Calculated properties

formula	symmetry	case	method	remark	result	lab value
Co4CuSn5	P4/mmm, No. 123	-	PBEsol	-	density 9.460 g/cm³; mean distance to the nearest neighbour 2.700 Å; lattice constant a 3.086 Å; lattice constant c 16.45 Å; mean distance from the Sn site to its first shell of neighbours 2.810 Å	-
B5AlP5As	P3m1	-	r²SCAN	-	density 3.236 g/cm³; mean distance to the nearest neighbour 2.012 Å; lattice constant a 3.311 Å; lattice constant c 16.80 Å; mean distance from the B site to its 4 nearest neighbours 2.018 Å	-
Cu2HgSnSe2Te2	P1, No. 1	P1 order with 50% unlike pairs	r²SCAN	-	density 6.472 g/cm³; mean distance to the nearest neighbour 2.502 Å; lattice constant a 7.337 Å; lattice constant b 7.433 Å; lattice constant c 8.560 Å	-
SrCu3Ge4O12	Im-3, No. 204	+1% biaxial strain in the (001) plane	r²SCAN	-	density 6.480 g/cm³; mean distance to the nearest neighbour 1.963 Å; shortest distance from Sr to its first shell of neighbours 2.592 Å; longest distance from Sr to its first shell of neighbours 2.614 Å; strain normal to the (001) plane -0.616 %	-
Ga2NP	Cm, No. 8	-	r²SCAN	-	density 4.962 g/cm³; mean distance to the nearest neighbour 2.064 Å; lattice constant a 18.22 Å; lattice constant b 3.514 Å; lattice constant c 5.784 Å; β of the conventional cell 90.11 °	-
La2Au3Sn6	I4mm, No. 107	-	r²SCAN	-	density 9.191 g/cm³; mean distance to the nearest neighbour 2.881 Å; lattice constant a 4.584 Å; lattice constant c 27.18 Å; mean distance from the Au site to its first shell of neighbours 2.769 Å	-
MnRh5Au2	I4/mmm	-	PBEsol	not the ground state	density 14.12 g/cm³; mean distance to the nearest neighbour 2.630 Å; lattice constant a 3.835 Å; lattice constant c 15.40 Å; mean distance from the Au site to its 12 nearest neighbours 2.795 Å	-
Cr7Ga3	C2/m, No. 12	-	r²SCAN	doubtful	density 6.758 g/cm³; mean distance to the nearest neighbour 2.562 Å; lattice constant b 4.231 Å; lattice constant c 5.260 Å; β of the conventional cell 106.4 °; mean distance from the Cr site to its 12 nearest neighbours 2.748 Å	-
TaRuCu4	F-43m, No. 216	-	r²SCAN	-	density 11.83 g/cm³; mean distance to the nearest neighbour 2.502 Å; lattice constant a 6.701 Å; mean distance from the Cu site to its 6 nearest neighbours 2.369 Å	-
FeNi8Au2	C2/m, No. 12	-	PBEsol	-	density 11.85 g/cm³; mean distance to the nearest neighbour 2.441 Å; lattice constant a 13.05 Å; lattice constant b 3.594 Å; lattice constant c 5.719 Å; β of the conventional cell 106.0 °	-
In5GaSb6	P3m1, No. 156	-	r²SCAN	-	density 5.558 g/cm³; mean distance to the nearest neighbour 2.793 Å; lattice constant a 4.575 Å; lattice constant c 22.65 Å; mean distance from the Sb site to its 4 nearest neighbours 2.812 Å	-
HfZrMoS6	P-31m, No. 162	-	r2SCAN+D3(BJ)	-	density 4.966 g/cm³; mean distance to the nearest neighbour 2.491 Å; lattice constant a 6.086 Å; lattice constant c 11.63 Å	-
aluminium telluride	Imm2, No. 44	-	PBEsol	-	density 4.634 g/cm³; mean distance to the nearest neighbour 2.599 Å; lattice constant a 4.153 Å; lattice constant b 12.51 Å; lattice constant c 6.025 Å; mean distance from the Al site to its 4 nearest neighbours 2.641 Å	Al2Te3 (hexagonal): density = 4.5 g/cm³ (298 K)
rock-salt neptunium phosphide	-	-	PBEsol	-	density 10.57 g/cm³; mean distance to the nearest neighbour 2.761 Å; lattice constant a 5.522 Å; mean distance from the P site to its 6 nearest neighbours 2.761 Å	a = 5.615 Å (300 K)
DyGaH4F2	I4/mmm	-	PBEsol	-	density 3.761 g/cm³; mean distance to the nearest neighbour 1.824 Å; lattice constant a 5.384 Å; lattice constant c 8.356 Å; mean distance from the Dy site to its 6 nearest neighbours 2.130 Å	-
CaSr2PdO5	Immm, No. 71	-	r²SCAN	-	density 5.133 g/cm³; mean distance to the nearest neighbour 2.185 Å; lattice constant a 3.851 Å; lattice constant b 5.750 Å; lattice constant c 11.74 Å; mean distance from the Ca site to its 10 nearest neighbours 2.817 Å	-
YSiGe	P63/mmc, No. 194	-	r²SCAN	-	density 5.148 g/cm³; mean distance to the nearest neighbour 2.676 Å	-
Mo8Cr	I4/mmm	-	r²SCAN	-	density 9.951 g/cm³; mean distance to the nearest neighbour 2.679 Å; lattice constant a 9.356 Å; lattice constant c 3.125 Å; mean distance from the Mo site to its 14 nearest neighbours 2.885 Å	-
Ga5P2AsSb2	Imm2	-	r²SCAN	-	density 5.043 g/cm³; mean distance to the nearest neighbour 2.465 Å; lattice constant a 4.079 Å; lattice constant b 4.080 Å; lattice constant c 28.85 Å; mean distance from the Ga site to its 4 nearest neighbours 2.501 Å	-
PbSiO4	F-43m, No. 216	-	HSE06	-	density 3.484 g/cm³; mean distance to the nearest neighbour 1.671 Å; lattice constant a 8.294 Å; mean distance from the Pb site to its 4 nearest neighbours 1.983 Å	-
Al2V3Mo2	R-3m, No. 166	-	r²SCAN	-	density 6.543 g/cm³; mean distance to the nearest neighbour 2.560 Å; lattice constant a 4.358 Å; lattice constant c 18.45 Å; mean distance from the Al site to its 14 nearest neighbours 2.833 Å	-
PdNi2Ag2In	P3m1, No. 156	-	PBEsol	-	density 10.45 g/cm³; mean distance to the nearest neighbour 2.630 Å; lattice constant a 4.325 Å; lattice constant c 5.436 Å; mean distance from the Ag site to its 14 nearest neighbours 2.860 Å	-
SrNiGa6	P4/mmm, No. 123	-	PBEsol	-	density 6.520 g/cm³; mean distance to the nearest neighbour 2.571 Å; lattice constant a 4.240 Å; lattice constant c 8.001 Å; mean distance from the Sr site to its 16 nearest neighbours 3.340 Å	-
Cr6FeNi5	Immm, No. 71	-	PBEsol	-	density 8.077 g/cm³; mean distance to the nearest neighbour 2.437 Å; lattice constant a 4.012 Å; lattice constant b 5.627 Å; lattice constant c 12.05 Å; mean distance from the Ni site to its 8 nearest neighbours 2.452 Å	-
Sr2PdAg	Fm-3m	-	r²SCAN	-	density 5.898 g/cm³; mean distance to the nearest neighbour 3.290 Å; lattice constant a 7.598 Å; shortest distance from Pd to another atom 3.290 Å	-
La2VNiO6	R-3, No. 148	-	r²SCAN	not the ground state	density 6.809 g/cm³; mean distance to the nearest neighbour 2.037 Å; lattice constant a 5.570 Å; lattice constant c 13.16 Å; mean distance from the V site to its 6 nearest neighbours 1.930 Å	-
ZrSc2Ti3Sn3	Amm2, No. 38	-	r²SCAN	-	density 5.934 g/cm³; mean distance to the nearest neighbour 2.844 Å; lattice constant a 3.912 Å; lattice constant b 12.95 Å; lattice constant c 7.523 Å; mean distance from the Sc site to its 11 nearest neighbours 3.158 Å	-
Y2Mn2Ga2Si	C2/m, No. 12	-	r²SCAN	-	density 5.912 g/cm³; mean distance to the nearest neighbour 2.440 Å; lattice constant a 10.80 Å; lattice constant b 4.019 Å; lattice constant c 7.248 Å; β of the conventional cell 125.6 °	-
BaAu2As2	P21/m, No. 11	-	r²SCAN	-	density 9.757 g/cm³; mean distance to the nearest neighbour 2.787 Å; lattice constant a 4.792 Å; lattice constant b 4.685 Å; lattice constant c 10.32 Å; β of the conventional cell 90.24 °	-
Sr3Ag2Zn2As4	P-3m1	-	r²SCAN	-	density 5.700 g/cm³; mean distance to the nearest neighbour 2.739 Å; lattice constant a 4.426 Å; lattice constant c 15.61 Å; mean distance from the Ag site to its 3 nearest neighbours 2.556 Å	-
Ta2MoGe2Si4	C222	-	r²SCAN	-	density 9.024 g/cm³; mean distance to the nearest neighbour 2.559 Å; lattice constant a 4.775 Å; lattice constant b 8.380 Å; lattice constant c 6.580 Å; mean distance from the Ta site to its 10 nearest neighbours 2.714 Å	-
Ga7NP6	I-4m2, No. 119	-	r²SCAN	-	density 4.347 g/cm³; mean distance to the nearest neighbour 2.289 Å; lattice constant a 3.772 Å; lattice constant c 36.94 Å; mean distance from the Ga site to its 4 nearest neighbours 2.305 Å	-